DFT results

crystal & symmetry & case & functional & remark & highest Γ-point phonon frequency [cm⁻¹] & measured \\
\hline
NbSnS$_2$Se$_2$ & P$\bar{3}$m1, no. 164 & -2.4% biaxial strain in the (0001) plane & r²SCAN+D3(BJ) & without LO-TO splitting & 385 & - \\
Hf$_3$Ru$_2$Au & P4/mmm, no. 123 & on the lattice of Hf3Ru2Cu & DFT-PBEsol & without LO-TO splitting & 212 & - \\
H$_4$NF & P$\bar{4}$3m, no. 215 & +4.5% shear strain between [110] and [001] & DFT-r2SCAN & without LO-TO splitting & 3218 & unstrained H4NF (P63mc): highest zone-centre phonon 2876 cm⁻¹ (powder, Raman spectroscopy) \\
rock-salt strontium monoxide & Fm$\bar{3}$m, no. 225 & +1.2% shear strain between [001] and [110] & DFT-PBEsol & without LO-TO splitting & 206 & unstrained SrO (Fm-3m): highest zone-centre phonon 224.2 cm⁻¹ (TO mode) \\
Mo$_3$HfS$_7$Te & P3m1, no. 156 & - & rVV10 & without LO-TO splitting & 417 & - \\
In$_2$AlPAs$_2$ & P3m1, no. 156 & - & PET-MAD-S 1.6 (machine-learned potential) & without LO-TO splitting & 367 & - \\
NaBO$_2$ (sodium metaborate) & C2/c, no. 15 & on the lattice of AgBO2 & r²SCAN+D3(BJ) & without LO-TO splitting & 1256 & - \\
CsRbGeBr4 & I4mm & - & DFT-r2SCAN & without LO-TO splitting & 132 & - \\
TiRu4Al3 & P4/mmm & - & DFT-PBEsol & without LO-TO splitting & 356 & - \\
CdAlAsSe & R3m, no. 160 & on the lattice of ZnAlAsSe & DFT-PBEsol & without LO-TO splitting & 394 & - \\
FrRb$_2$TaO$_4$ & I$\bar{4}$2m, no. 121 & +2% biaxial strain in the (001) plane & r²SCAN+D3(BJ)-ATM & without LO-TO splitting & 829 & - \\
Mo2In3Sb & Fmm2 & - & DFT-PBEsol & without LO-TO splitting & 229 & - \\
HfTaWMo & Cmm2, no. 35 & - & PET-OMat-S (machine-learned potential) & without LO-TO splitting & 182 & - \\
Rb2TeF4Br2 & I4/mmm & - & DFT-r2SCAN & without LO-TO splitting & 481 & - \\
WMoNiAl & F$\bar{4}$3m, no. 216 & - & EAM (force field) & without LO-TO splitting & 268 & - \\
Pt3Pd & I4/mmm & - & EAM (force field) & without LO-TO splitting & 184 & - \\